Calculated properties

Ti-Nb-Sn compound TiNb2Sn (P4/mmm, #123) by r²SCAN => V/N 18.3 Å³/atom
CuAlIBr3 (P1) by r2SCAN+rVV10 => V/N 29.9 Å³/atom
C8H8N2OS (P-1, #2) by r2SCAN+rVV10 => V/N 9.3 Å³/atom; vs expt.: volume = 9.84 Å³/atom (296 K, diffraction)
Mg-Rh-Cu-Zn compound Mg3Rh3CuZn2 (P-62m, #189) by r²SCAN => V/N 14.4 Å³/atom
HfZrTiNi2Pd2As4 (Pm, #6) by r²SCAN => V/N 16.7 Å³/atom
Rh-Pd-Bi compound RhPd15Bi4 (P4/mmm, #123) by r²SCAN => V/N 16.7 Å³/atom
scandium iridium silicide Sc2IrSi3 (Cm, #8) by r²SCAN => V/N 16.2 Å³/atom
LaTi(PO4)2 (C2, #5) by r2SCAN+U => V/N 12.9 Å³/atom
Ce2UAs2N2 (C2/m, #12) by r²SCAN => V/N 20.9 Å³/atom
Ga-Al compound Ga8Al3 (C2/m, #12) by r²SCAN => V/N 17.1 Å³/atom
Y2Pd3ZnGe4 (P-4m2) by r²SCAN => V/N 18.2 Å³/atom
lithium palladium gold oxide LiPdAu2O4 (C2/m, #12) by r²SCAN => V/N 11.8 Å³/atom
Fe5AlSi4 (P4/mmm) by r²SCAN => V/N 10.4 Å³/atom
Co2RuZnN (P4/mmm) by r²SCAN => V/N 11.1 Å³/atom
Sr-Rh-Cu compound SrRh2Cu (R3m, #160) by r²SCAN => V/N 21.1 Å³/atom
NaLiSiAs2 (C2/m, #12) by r²SCAN => V/N 21.3 Å³/atom